Calculated properties

PBEsol predicts that Sc2O2Te [P-3m1] (remark: without LO-TO splitting) has a top zone-centre optical mode of 469 cm⁻¹.

r2SCAN predicts that SrMg2Si2 [I4/mmm] has an intrinsic resistivity at 300 K of 45.0 μΩ-cm.

SevenNet-0 (machine-learned potential) predicts that CsLaS2O8 [P-3m1] has a bulk modulus B_0 of 22 GPa.

optB86b-vdW gives Cu2MnSiS3Te [Cm] (remark: not the ground state) a theoretical band gap of 0.34 eV.

Measurements on MgO2 (Pa-3) find an optical gap of 4.41 eV (nanostructure, UV-Vis absorption). MGGAC gives MgO2 [Immm] a theoretical E_g^dir of 4.135 eV.

LDA predicts that In2GaAlP3As [Cm] (on the lattice of In2GaAlP3Sb) has a theoretical band gap of 0.43 eV.

WC gives SrAlN [P4/nmm] (remark: doubtful: it includes the strain energy of another functional's geometry) an E_f of -0.74 eV atom⁻¹.

GFN1-xTB (tight binding) gives Ga3BP4 [R3m] an atomic volume of 20.0 Å^3/atom.

HSE06 predicts that Zn3Al [Imm2] has a lowest zone-center optical phonon frequency (negative if imaginary) of 64.82 cm⁻¹.

PBEsol predicts that ordered Cd0.25Zn0.75Se0.75Te0.25 [Pmm2] (+2.4% axial strain in the [010] direction) has a lowest zone-center optical phonon frequency (negative if imaginary) of 45.10 cm⁻¹.

PBEsol+SOC gives ScRhNiCd [F-43m] a near-Fermi-level density of states (DOS, window half-width ≈ 0.2 eV) of 0.593 states/eV per atom.

PET-OMat-S (machine-learned potential) gives ordered K0.5Na0.5ZnSb [P-3m1] an E_f of -0.34 eV atom⁻¹.